Simulation summary

PBE run on tetragonal Fe2Co3Pt3 in P-4m2 finished: enthalpy of formation = -0.1 eV/atom
PBEsol run on monoclinic CoNi3Si8 in C2/m, uniaxial [010] strain of +1%, laterally clamped finished: average distance from each atom to its closest neighbor = 2.307 angstrom, smallest first-neighbour distance of nickel = 2.307 angstrom, d_max from Ni to its first coordination shell = 2.347 angstrom
r2SCAN0 run on Ce2SnO6 in P-3m1 finished: calculated smallest valence-to-conduction band gap at the same k-point = 4.146 eV
PET-OMat-S (machine-learned potential) run on ScSr2VO6 in P4/mmm finished: shear modulus (VRH average) = 87.01 GPa, E_VRH = 216.4 GPa, elastic modulus C11 = 274.2 GPa, elastic modulus C12 = 71.01 GPa, elastic modulus C13 = 72.35 GPa, elastic modulus C33 = 285.7 GPa
LDA run on cubic Li2Y in Fd-3m, lattice parameters set to Li2Ca values finished: average distance from each atom to its closest neighbor = 3.178 angstrom, ⟨d⟩ from the Y site to its 16 NNs = 3.563 angstrom
PBEsol run on AuAg2Sn2 in Aea2 finished: cell parameter a = 7.289 angstrom, unit-cell parameter b = 6.202 angstrom, unit cell dimension c = 9.430 angstrom, crystal density = 10.13 g cm⁻³, average distance from each atom to its closest neighbor = 2.762 angstrom
GLLB-SC run on monoclinic KCO2 in C2/m (remark: doubtful) finished: directionally averaged hole effective mass (harmonic mean) = 6.346 m₀
PBE run on HfZr2NbO8 in P-4m2, -1.5% biaxial strain in the (001) plane finished: strain energy per atom = 9.209 meV/atom, average in-plane normal stress (+ tensile, − compressive) = -8.571 GPa
PBE run on tetragonal Sr2HfTiO6 in I4/m, uniaxial strain ε = -1% along [110] finished: V/N = 13 Å3/atom
PET-OMat-S (machine-learned potential) run on trigonal Cd3SeTe2 in P3m1 finished: enthalpy of formation = -0.5 eV/atom
r2SCAN run on Ba2SrTi3O9 in Cmmm, +2% biaxial strain in the (001) plane finished: strain energy per atom = 10.04 meV/atom, average in-plane normal stress (+ tensile, − compressive) = 6.490 GPa
SevenNet-0 (machine-learned potential) run on tetragonal Mo4MnFeB4 in P4/m (remark: without LO-TO splitting) finished: highest-frequency Γ mode without LO–TO splitting = 708 cm^-1
revPBE run on orthorhombic CsSnClI2 in Pmmm finished: lowest optical phonon frequency at Γ (imaginary shown as negative) = -111.2 cm^-1
PBEsol run on tetragonal Hf3Nb2Se10 in I4/mmm finished: mean density of states in a window of roughly ±0.4 eV centred on E_F = 0.778 states/eV per atom
PET-OMat-S+D3(BJ) (machine-learned potential) run on trigonal Zn3SSe2 in P3m1, uniaxial strain ε = -0.5% along [1-100] finished: V/N = 22 Å3/atom
PBEsol run on monoclinic HfWTi2Si4 in Pm, uniaxial [010] strain of +2%, laterally clamped finished: average distance from each atom to its closest neighbor = 2.505 angstrom, smallest first-neighbour distance of silicon = 2.421 angstrom, d_max from Si to its first coordination shell = 2.811 angstrom
PBE run on monoclinic Zr3Ti3CrN7 in Cm finished: mean density of states in a window of roughly ±0.4 eV centred on E_F = 0.406 states/eV per atom, DOS spin polarization near E_F = -1.56 %, maximum spin magnetic moment on a single atom = 2.510 μB
PBE run on monoclinic HfGeSi2O8 in C2/m finished: V/N = 10 Å3/atom
PBEsol run on YPtBi in F-43m finished: lowest optical phonon frequency at Γ (imaginary shown as negative) = 116.3 cm^-1
MACE-MPA-0 (machine-learned potential) run on MoNi2Al in Fm-3m finished: elastic modulus C11 = 183.7 GPa, elastic modulus C12 = 194.3 GPa, elastic modulus C44 = 77.74 GPa
PET-MAD-S 1.6 (machine-learned potential) run on Cs2CuInCl6 in Fm-3m finished: V/N = 27 Å3/atom
GFN1-xTB (tight binding) run on SiSn in Pmma, +1.5% biaxial strain in the (001) plane, other dimensions held finished: lowest optical phonon frequency at Γ (imaginary shown as negative) = 40.79 cm^-1
PBE0 run on GaAlO3 in R32, on the lattice of InAlO3 finished: calculated smallest valence-to-conduction band gap at the same k-point = 4.607 eV; vs measured: GaAlO3 (alloy, R-3c): band gap = 6.45 eV (film, XPS energy-loss onset)
r2SCAN run on Ti2CSn MAX phase in P63/mmc, +2.25% shear strain between [0001] and [1-100] finished: mean density of states in a window of roughly ±0.2 eV centred on E_F = 0.439 states/eV per atom, strain energy per atom = 2.311 meV/atom, shear component of the stress tensor = 2.243 GPa